Computed values

Q: What does PBEsol give for the (100) surface of RuRh3 (I4/mmm) (5.7 Å film)?
A: The E_vac − E_F is 5.0 eV.

Task: estimate the PBEsol result for substitutional Re on the Nb site (6-fold site) in hexagonal perovskite Ba₅Nb₄O₁₅ (site fraction 1/4).
Answer: ΔE_sub 4.7 eV

Task: estimate the r2SCAN result for a (110)-oriented Ag₅Ga₄ surface (I4/mmm, #139) (t_film = 7.0 Å).
Answer: density of states within about 0.2 eV of the Fermi energy 0.307 states/eV per atom

Q: What does rev-vdW-DF2 give for a neutral W vacancy (next to 6 Se) in W2MoSe2Te4 (P3m1) (36-atom cell) (remark: doubtful: the moment doesn't fit the electron count, so bands are partly filled on this k-mesh)?
A: The net μ_spin per cell is 1.419 Bohr magnetons and the highest spin magnetic moment among all atomic sites is 0.265 Bohr magnetons.

Q: What does PET-OMat-S (machine-learned potential) give for substitutional Ga on the Cd site in LiCdBO₃ (lithium cadmium borate) (P6̄, #174) (site fraction 1/6)?
A: The ΔE_sub is 0.0 eV.

Task: estimate the r2SCAN+rVV10 result for V substituting for Nb in NbOI3 (C2) (1 in 6).
Answer: ΔE_sub 1.1 eV

Q: What does r2SCAN+rVV10 give for Zr₁₀MnSb₅ (C2, #5)?
A: The density of states within about 0.4 eV of the Fermi energy is 0.747 states/eV per atom, the spin polarization around the Fermi energy is -0.12 % and the highest spin magnetic moment among all atomic sites is 3.672 Bohr magnetons.

Task: estimate the r2SCAN result for 3R-silver nickelate (R3̄m, #166).
Answer: volume per atom 11 A^3/atom
In experiments on it, the volume is 11.45 Å³/atom (diffraction).

Q: What does r2SCAN give for substitutional Ge on the Ga site in AuZn₄Ga (P4/mmm, #123) (site fraction 1/4)?
A: The a is 3.460 angstrom, the c-axis length is 7.798 angstrom, the average bond length at the dopant site (10 nearest neighbors) is 2.750 angstrom and the relative change in mean atomic volume is 0.652 %.

Task: estimate the SCAN+rVV10 result for substitutional Mg on the Si site in davemaoite (calcium metasilicate) (Pm3̄m, #221) (site fraction 1/8) (remark: doubtful: the cell's symmetry or starting geometry may have kept it from a lower structure).
Answer: theoretical HOMO-LUMO gap 0.000 eV

Task: estimate the HSE06 result for a (010)-oriented RuNi₅ surface (Pmmn, #59) (t_film = 11.2 Å) (remark: doubtful: it includes the strain energy of another functional's geometry).
Answer: E_surf 1.8 J m-2

Q: What does GW (G0W0@r2SCAN) give for the (100) surface of Cs2TeCl4Br2 (I4/mmm) (7.5 Å film)?
A: The theoretical band gap is 5.3 eV.

Q: What does PBEsol give for a two-dimensional crystal of ordered In₀.₅Ga₀.₅S₀.₇₅Se₀.₂₅ (remark: doubtful)?
A: The ionization energy is 6.3 eV.

Task: estimate the r2SCAN result for substitutional In on the Al site in Rh₅Al (Cmmm, #65) (site fraction 1/6).
Answer: density of states within about 0.4 eV of the Fermi energy 1.094 states/eV per atom

Task: estimate the r2SCAN result for a (110)-oriented In₂Ge surface (Fm3̄m, #225) (t_film = 9.5 Å).
Answer: E_surf 0.4 J m-2

Q: What does PET-OMat-S (machine-learned potential) give for substitutional Y on the Hf site in HfVMn₄ (F4̄3m, #216) (site fraction 1/4)?
A: The ΔE_sub is 1.6 eV.